## WSeTe, two-dimensional crystal, +1% equibiaxial in-plane strain
PET-OMat-S (machine-learned potential) results
min. optical phonon freq. at Γ (imag. as negative): 135.8 cm^-1

## anatase (titania), under biaxial strain of +2% in the (001) plane
GFN1-xTB (tight binding) results
min. optical phonon freq. at Γ (imag. as negative): -98.09 cm^-1

## Ti4Cu5Ni [P4/mmm]
EAM (force field) results
min. optical phonon freq. at Γ (imag. as negative): 76.12 cm^-1

## Ag2PdSn [P3m1]
PET-OMat-S (machine-learned potential) results
min. optical phonon freq. at Γ (imag. as negative): 48.01 cm^-1

## tetragonal rutile stannic oxide, at 4 gigapascals
DFT-PBEsol results
min. optical phonon freq. at Γ (imag. as negative): 84.01 cm^-1

## NaBiTi2O6 [R3], +0.8% uniaxial strain along [0001]
DFT-PBEsol results
min. optical phonon freq. at Γ (imag. as negative): 101.3 cm^-1
average ε∞: 6.600
long-wavelength index of refraction (isotropic average): 2.569
linear birefringence (e-ray index minus o-ray index): -0.222
measured: NaBiTi2O6 (alloy, R3c): refractive index = 2.321 (film, transmission fringes)

## Ba2VCrO6 [P4/mmm]
CHGNet 0.3.0 (machine-learned potential) results
min. optical phonon freq. at Γ (imag. as negative): -251.9 cm^-1

## isoferroplatinum (FePt3)
EAM (force field) results
remark: not the ground state
min. optical phonon freq. at Γ (imag. as negative): 105.3 cm^-1

## C15 HfZn2 [Fd-3m]
DFT-PBEsol results
min. optical phonon freq. at Γ (imag. as negative): 99.04 cm^-1

## Mg2GeHfO6 [R3]
SevenNet-0+D3(BJ) (machine-learned potential) results
min. optical phonon freq. at Γ (imag. as negative): 143.4 cm^-1

## Ge2Sc2Te5 [Cm]
PET-OMat-S (machine-learned potential) results
min. optical phonon freq. at Γ (imag. as negative): -37.84 cm^-1

## PdNi7 [C2/m]
PET-OMat-S (machine-learned potential) results
min. optical phonon freq. at Γ (imag. as negative): 125.5 cm^-1

## ordered Ge0.375Si0.625 [Amm2], -2.4% [010] uniaxial strain
DFT-r2SCAN results
min. optical phonon freq. at Γ (imag. as negative): 78.83 cm^-1

## ordered In0.25Ga0.75Se [P3m1], under biaxial strain of -1% in the (0001) plane
SevenNet-l3i5+D3(BJ) (machine-learned potential) results
min. optical phonon freq. at Γ (imag. as negative): 17.92 cm^-1

## InGaPSb [Pmm2], +2% biaxial strain in the (001) plane, other dimensions held
CHGNet 0.3.0 (machine-learned potential) results
remark: doubtful: it relaxed to a cell whose proportions differ from the given one's by over 8%
min. optical phonon freq. at Γ (imag. as negative): 55.60 cm^-1

## BaSc2Si2 [P4mm]
PET-OMAD-S+D3(BJ) (machine-learned potential) results
min. optical phonon freq. at Γ (imag. as negative): 69.72 cm^-1